First-principles data

Experiment gives Fe (Im-3m) a shear modulus of 82 GPa (polycrystal, electrolytic). Experiment gives Fe (bcc, Im-3m) a Young's modulus of 211 GPa. PBE predicts that hcp Fe in P6_3/mmc has a near-Fermi-level density of states (DOS, window half-width ≈ 0.2 eV) of 1.268 states/eV per atom, an average electron speed at the Fermi level of 3.584 10⁵ m/s, a G_VRH of 186.6 GPa, an isotropic Young's modulus in the Voigt–Reuss–Hill (VRH) scheme of 462.5 GPa, an elastic modulus C11 of 548.5 GPa and an elastic modulus C12 of 177.7 GPa.
PET-OMAD-S (machine-learned potential) gives trigonal Zr2VCN2 in P3m1 an elastic modulus C44 of 182.2 GPa, a Poisson's ratio ν_H in the Hill approximation of 0.252, a longitudinal acoustic velocity (polycrystalline average) of 8.006 km/s, an aggregate shear-wave velocity V_S of 4.608 km/s and a Θ_D (elastic) of 688.0 K.
PET-OMat-S (machine-learned potential) gives CsKPdBr4 in Pmmm (+2.25% shear strain between [100] and [010]) an E_strained − E_unstrained of 0.232 meV atom⁻¹ and a τ of 0.078 GPa.
GW (G0W0 from PBE) predicts that trigonal Mo2SSe3 in P3m1 (-1.5% biaxial strain in the (0001) plane) has a theoretical bandgap of 1.02 eV.
In experiments on unstrained SnO (P4/nmm), the volume is 18.13 Å³/atom (296 K, diffraction). PBE+D3(BJ) gives orthorhombic SnO in Pmn2_1 (+1% biaxial strain in the (010) plane) a V/N of 18.8 A^3/atom.
Experiment gives SnO2 (P42/mnm) at ambient pressure a volume of 11.91 Å³/atom (diffraction). PET-OMAD-S (machine-learned potential) predicts that anatase-type SnO2 (at 9 GPa) has a V/N of 13.0 A^3/atom.
In the lab, CaCd2As2 (P-3m1) shows a volume of 23.99 Å³/atom (diffraction). revPBE gives trigonal CaCd2As2 in P-3m1 a V/N of 25.5 A^3/atom.
PBE predicts that a two-dimensional crystal of HfReS2Se2 has a near-Fermi-level density of states (DOS, window half-width ≈ 0.2 eV) of 0.263 states/eV per atom.
RPBE predicts that tetragonal NbO2 in I4_1/amd (-1% biaxial strain in the (001) plane) has a near-Fermi-level density of states (DOS, window half-width ≈ 0.2 eV) of 0.249 states/eV per atom, an E_strained − E_unstrained of 4.566 meV atom⁻¹ and a direction-averaged in-plane stress σ_ip (positive for tension) of -6.705 GPa.
PBEsol gives YIn3N4 in Pmmm a density ρ of 7.798 g cm⁻³, an average nearest-neighbor distance ⟨d_NN⟩ of 2.333 Å, an a of 3.337 Å, a lattice parameter b of 4.751 Å, a unit-cell parameter c of 6.574 Å and an average distance from the In site to its 6 nearest neighbors of 2.348 Å.
HSE06@PBE gives tetragonal GeY2S4 in I-4m2 (+0.75% uniaxial strain along [001]) a theoretical direct gap E_g,dir of 1.977 eV.
MACE-MPA-0 (machine-learned potential) gives orthorhombic VPtNi in Pmmm an E_f of -0.39 eV per atom.
LAK gives rhombohedral CuMnS2 in R-3m (remark: not the ground state) a magnetization M of 1.00 μB/atom.
PBE predicts that Janus PtSSe in P3m1 (+1.6% biaxial strain in the (0001) plane) (remark: doubtful) has a near-Fermi-level density of states (DOS, window half-width ≈ 0.2 eV) of 0.154 states/eV per atom.
PBE predicts that monoclinic La2YLuO6 in Pm (-0.8% biaxial strain in the (100) plane) has an a of 6.012 Å, a lattice parameter b of 3.753 Å, a unit-cell parameter c of 6.598 Å, a density ρ of 7.112 g cm⁻³, an average nearest-neighbor distance ⟨d_NN⟩ of 2.268 Å and a minimum distance from Lu to its nearest neighbors of 2.186 Å.
PBE predicts that rhombohedral Zr3NbC4 in R-3m (+1.2% uniaxial strain along [1-100]) has a unit-cell parameter c of 32.16 Å, a density ρ of 6.802 g cm⁻³, an average nearest-neighbor distance ⟨d_NN⟩ of 2.312 Å, a minimum distance from C to its nearest neighbors of 2.274 Å, a longest C–X distance (X = first-shell neighbor) of 2.366 Å and an average transverse strain of -0.252 %.
PBE predicts that monoclinic MnFe4Pt2Ni3 in Pm (+1% uniaxial strain along [010]) has a near-Fermi-level density of states (DOS, window half-width ≈ 0.2 eV) of 0.698 states/eV per atom, a spin polarization near the Fermi level of -43.71 %, a largest atomic spin magnetic moment of 3.381 μB, an E_strained − E_unstrained of 0.710 meV atom⁻¹ and a uniaxial normal stress (compression negative) of 2.066 GPa.
HSE06 gives rhombohedral Sc3GaO6 in R3 a theoretical bandgap of 6.07 eV.
PET-OMat-S (machine-learned potential) predicts that orthorhombic CoPtPdNi in Pmmm (remark: without LO-TO splitting) has a highest phonon wavenumber at q = 0 (without LO–TO splitting) of 227 1/cm.
PBE predicts that trigonal MgZnO2 in P3m1 has a G_VRH of 44.49 GPa, an isotropic Young's modulus in the Voigt–Reuss–Hill (VRH) scheme of 118.9 GPa, an elastic modulus C11 of 188.9 GPa, an elastic modulus C12 of 99.95 GPa and an elastic modulus C13 of 86.64 GPa.
PBE predicts that orthorhombic SrPb2Zr3O9 in Amm2 has an E_f of -2.74 eV per atom.
PBE gives monoclinic CoNiCuSn in P2_1/m (+0.75% uniaxial strain along [001]) a near-Fermi-level density of states (DOS, window half-width ≈ 0.2 eV) of 0.977 states/eV per atom, a spin polarization near the Fermi level of -49.68 %, a largest atomic spin magnetic moment of 1.209 μB, an E_strained − E_unstrained of 0.286 meV atom⁻¹ and a uniaxial normal stress (compression negative) of 0.980 GPa.
r2SCAN predicts that NbZr2TiO8 in P-4m2 has a theoretical bandgap of 0.00 eV.
PBE+D3 predicts that hexagonal InBNP in P-6m2 (remark: doubtful) has an elastic modulus C44 of 4.23 GPa and a Poisson's ratio ν_H in the Hill approximation of 0.329.
PBEsol predicts that tetragonal YAlN2 in P4/mmm (on the lattice of YScN2) has an elastic modulus C44 of 135.3 GPa.
As measured, CaTiO3 (Pnma) at ambient pressure has a volume of 11.18 Å³/atom (298 K, diffraction). PET-OMat-S (machine-learned potential) predicts that cubic CaTiO3 in Pm-3m (at 2.5 GPa) has a V/N of 11.6 A^3/atom.
PBE gives trigonal InGa3N4 in P3m1 (+1% biaxial strain in the (0001) plane) a V/N of 13.0 A^3/atom.
In the lab, Cu2O (Pn-3m) at ambient pressure shows a band gap of 2.2 eV (0 K). LDA+U gives Cu2O in Pn-3m (at 6 GPa) a theoretical direct gap E_g,dir of 0.900 eV.
r2SCAN predicts that orthorhombic Ba3HfZr2O9 in Cmmm (remark: doubtful) has a reciprocal of the direction-averaged inverse hole effective mass of 1.252 m₀.
PBEsol+D3 gives monoclinic RbHS in P2_1/m a V/N of 25.0 A^3/atom.
PBE predicts that Al3PAs2 in Imm2 has a wavenumber of the lowest-lying optical phonon at the Brillouin zone centre (negative if imaginary) of 96.45 1/cm, an average high-frequency dielectric constant of 9.008 and a long-wavelength refractive index n_∞ averaged over polarisation directions of 3.001.
SevenNet-l3i5 (machine-learned potential) gives rhombohedral ZnSiO3 in R32 (remark: without LO-TO splitting) a highest phonon wavenumber at q = 0 (without LO–TO splitting) of 772 1/cm.